Compound & Space group & Case & Method & Remark & Result & measured \\
\hline
rhombohedral Li$_{2}$MnO$_{8}$V$_{3}$ & R3m & - & MACE-MPA-0 (machine-learned potential) & - & lowest Γ-point phonon frequency excluding acoustic modes (imaginary reported as negative) -291.4 cm-1 & - \\
cubic Fe$_{5}$Pt$_{3}$ & Im$\bar{3}$m & keeping the Fe$_{5}$Co$_{3}$ lattice & PBE & - & magnetic moment per atom 1.85 Bohr magnetons per atom & - \\
orthorhombic N$_{3}$NbTa$_{2}$ & Ima2 & - & MACE-MPA-0 (machine-learned potential) & - & average volume per atom 11.4 Å³/atom & - \\
tetragonal AsPSe$_{8}$Y$_{2}$ & I$\bar{4}$m2 & - & SevenNet-l3i5 (machine-learned potential) & - & lowest Γ-point phonon frequency excluding acoustic modes (imaginary reported as negative) -30.79 cm-1 & - \\
Zn4SSeTe2 & Pm & - & revPBE+D3(BJ) & - & hole effective mass (harmonic mean over directions) 0.217 m_0 & - \\
cubic perovskite BaO$_{3}$Ru & - & under an applied pressure of 4 GPa & LDA & - & average DOS within approximately ±0.2 eV of the Fermi level 0.800 states/eV per atom; spin polarisation of the electronic states near the Fermi level 3.38 %; largest on-site spin moment 0.604 μ_B & - \\
monoclinic C$_{2}$GeSi$_{2}$Sn & Cm & under uniaxial strain of +1% in the [010] direction & r2SCAN & - & average volume per atom 15.3 Å³/atom & - \\
rhombohedral PbSi$_{6}$Sn & R3m & - & LDA & - & lowest Γ-point phonon frequency excluding acoustic modes (imaginary reported as negative) 48.29 cm-1 & - \\
tetragonal IrKLaO$_{4}$ & I4mm & (110) in-plane biaxial strain of +0.75% & SevenNet-l3i5 (machine-learned potential) & - & average volume per atom 14.4 Å³/atom & - \\
hcp Fe & P63/mmc & - & PBE & - & average volume per atom 10.2 Å³/atom & Fe (Im-3m): volume 11.76 Å³/atom (298 K, diffraction) \\
In2AsSb & P-4m2 & - & PET-OMAD-S (machine-learned potential) & - & shear modulus (VRH average) 21.52 GPa; Young's modulus E in the Hill approximation 55.72 GPa; second-order elastic constant C$_{11}$ 79.18 GPa; second-order elastic constant C$_{12}$ 19.84 GPa; second-order elastic constant C$_{13}$ 36.16 GPa; second-order elastic constant C$_{33}$ 64.22 GPa & - \\
tetragonal AsBaCa & I4/mmm & - & SevenNet-l3i5 (machine-learned potential) & - & lowest Γ-point phonon frequency excluding acoustic modes (imaginary reported as negative) -40.78 cm-1 & - \\
barium monoferrite (BaFe$_{2}$S$_{4}$) & I4/m & (001) in-plane biaxial strain of +1.6% & PBE & doubtful & conduction-band effective mass 2.97 m_0 & - \\
B2 ErZn & Pm-3m & -2% uniaxial strain along [110] & PBE & - & magnetic moment per atom 1.19 Bohr magnetons per atom & - \\
monoclinic Fe$_{7}$Ni & C2/m & biaxially strained by +2% in the (001) plane, cell otherwise fixed & LDA & - & magnetic moment per atom 1.92 Bohr magnetons per atom & - \\
monoclinic CdSe$_{3}$TeZn$_{3}$ & Cm & under uniaxial strain of -3.6% in the [010] direction & MACE-MPA-0 (machine-learned potential) & - & E$_{strain}$ 5.754 meV per atom; σ (uniaxial, tension positive) -1.938 GPa & - \\